DFT results

Compound & Space group & System & Method & Remark & Result & experiment \\
\hline
SnSi7C8 & Pm & neutral Si vacancy (site 4 of 7), 32-atom cell & r2SCAN & - & calculated maximum bandgap in the neighbourhood of the Fermi energy 1.304 eV; calculated energy of the lowest unoccupied state relative to the highest occupied state 0.449 eV & - \\
Hf3N2O3 & Cmcm & Ti substituting for Hf (next to 2 N and 4 O), 1 in 12 & revPBE & - & calculated maximum bandgap in the neighbourhood of the Fermi energy 2.535 eV; calculated energy of the lowest unoccupied state relative to the highest occupied state 2.535 eV & - \\
ScAlO3 (scandium aluminate) & R32, #155 & - & PBE0 & - & calculated maximum bandgap in the neighbourhood of the Fermi energy 7.060 eV; calculated energy of the lowest unoccupied state relative to the highest occupied state 7.060 eV & - \\
monoclinic cadmium orthotellurate & - & N_O defect (site 2 of 3), with 8.33% nitrogen & mBJ & doubtful & calculated maximum bandgap in the neighbourhood of the Fermi energy 2.311 eV & - \\
WMo3S6Se2 & Cm, #8 & - & r2SCAN+D3(BJ) & - & calculated maximum bandgap in the neighbourhood of the Fermi energy 0.955 eV; calculated energy of the lowest unoccupied state relative to the highest occupied state 0.955 eV & - \\
BeBr2 (beryllium bromide) & Ibam, #72 & neutral Be_i defect, 30-atom simulation cell & r2SCAN+D3(BJ) & - & calculated maximum bandgap in the neighbourhood of the Fermi energy 4.110 eV; calculated energy of the lowest unoccupied state relative to the highest occupied state 4.110 eV & - \\
monoclinic sodium hydroxide & - & N_O defect, site fraction 1/8 & LDA & - & calculated maximum bandgap in the neighbourhood of the Fermi energy 1.598 eV; calculated energy of the lowest unoccupied state relative to the highest occupied state 0.000 eV & - \\
GaAl2B3N6 & P3m1, #156 & Ge_B defect (site 2 of 3), site fraction 1/12 & PBEsol & - & calculated maximum bandgap in the neighbourhood of the Fermi energy 1.516 eV; calculated energy of the lowest unoccupied state relative to the highest occupied state 0.000 eV & - \\
W3MoS7Se & P3m1, #156 & - & PBE0@PBE & - & calculated maximum bandgap in the neighbourhood of the Fermi energy 1.881 eV; calculated energy of the lowest unoccupied state relative to the highest occupied state 1.881 eV & - \\
Hf3ZrS5Se3 & Cm, #8 & - & HSE06+D3(BJ) & - & calculated maximum bandgap in the neighbourhood of the Fermi energy 1.123 eV; calculated energy of the lowest unoccupied state relative to the highest occupied state 1.123 eV & - \\
Cu2O & Pn-3m & - & rev-vdW-DF2 & - & calculated maximum bandgap in the neighbourhood of the Fermi energy 0.529 eV; calculated energy of the lowest unoccupied state relative to the highest occupied state 0.529 eV & band gap = 2.0 eV (bulk) \\
willemite-II silicon nitride & - & neutral V_N defect, 28-atom simulation cell & PBE0 & - & calculated maximum bandgap in the neighbourhood of the Fermi energy 2.407 eV; calculated energy of the lowest unoccupied state relative to the highest occupied state 0.000 eV; net spin magnetisation per cell 1 μ_B; largest local magnetic moment (spin contribution) 0.097 μ_B & undoped Si3N4 (amorphous): band gap = 5.0 eV (stoichiometric) \\
paradamite (HZn2AsO5) & - & - & HSE06+D3(BJ) & - & calculated maximum bandgap in the neighbourhood of the Fermi energy 4.467 eV; calculated energy of the lowest unoccupied state relative to the highest occupied state 4.467 eV & - \\
Tl3AsSe2S & Cm & neutral Tl vacancy (5-fold site), 28-atom cell & PBEsol & - & calculated maximum bandgap in the neighbourhood of the Fermi energy 0.837 eV; calculated energy of the lowest unoccupied state relative to the highest occupied state 0.000 eV & - \\
Cd3Al2SnO8 & Cm, #8 & neutral V_O defect (site 8 of 8), 28-atom simulation cell & r2SCAN & - & calculated maximum bandgap in the neighbourhood of the Fermi energy 1.605 eV; calculated energy of the lowest unoccupied state relative to the highest occupied state 1.605 eV & - \\
ordered Al0.75In0.25N & Pm-3m, #221 & neutral V_N defect (next to 6 Al), 32-atom simulation cell & revPBE+D3(BJ) & doubtful: the moment doesn't fit the electron count, so bands are partly filled on this k-mesh & calculated maximum bandgap in the neighbourhood of the Fermi energy 1.877 eV; calculated energy of the lowest unoccupied state relative to the highest occupied state 0.000 eV & - \\
zinc-blende AlP & F-43m & Hg substituting for Al, 1 in 27 & r2SCAN & - & calculated maximum bandgap in the neighbourhood of the Fermi energy 1.719 eV; calculated energy of the lowest unoccupied state relative to the highest occupied state 0.000 eV & undoped AlP (F-43m): band gap = 2.5 eV (4 K, excitonic edge of the indirect gap) \\
ilmenite-type lithium metaarsenate & - & - & HSE06@PBE & - & calculated maximum bandgap in the neighbourhood of the Fermi energy 5.502 eV; calculated energy of the lowest unoccupied state relative to the highest occupied state 5.502 eV & - \\
In2Ga2S3Se & Pm, #6 & Cd_In defect (next to 1 Ga, 2 S and 1 Se), site fraction 1/8 & LDA & - & calculated maximum bandgap in the neighbourhood of the Fermi energy 1.110 eV; calculated energy of the lowest unoccupied state relative to the highest occupied state 0.000 eV & - \\
ordered Hg0.5Zn0.5S & R3m, #160 & - & PBE & - & calculated maximum bandgap in the neighbourhood of the Fermi energy 0.207 eV; calculated energy of the lowest unoccupied state relative to the highest occupied state 0.207 eV & - \\
CsNiCl3-type cesium cadmium bromide & - & Sb_Cd defect, site fraction 1/6 & LDA & doubtful: the moment doesn't fit the electron count, so bands are partly filled on this k-mesh & calculated maximum bandgap in the neighbourhood of the Fermi energy 2.845 eV; calculated energy of the lowest unoccupied state relative to the highest occupied state 0.000 eV & undoped CsCdBr3 (P63/mmc): optical gap = 4.1 eV (experimental value quoted from earlier work) \\
NaPF6 (sodium hexafluorophosphate) & R-3, #148 & neutral V_P defect, 32-atom simulation cell & PBEsol & - & calculated maximum bandgap in the neighbourhood of the Fermi energy 5.665 eV; calculated energy of the lowest unoccupied state relative to the highest occupied state 0.110 eV & - \\
BeZnO2 & I-42d, #122 & - & PBE0@PBE & - & calculated maximum bandgap in the neighbourhood of the Fermi energy 5.202 eV; calculated energy of the lowest unoccupied state relative to the highest occupied state 5.202 eV & - \\
Cd2HgZn2S5 & Cm & - & PBE & - & calculated maximum bandgap in the neighbourhood of the Fermi energy 0.643 eV; calculated energy of the lowest unoccupied state relative to the highest occupied state 0.643 eV & - \\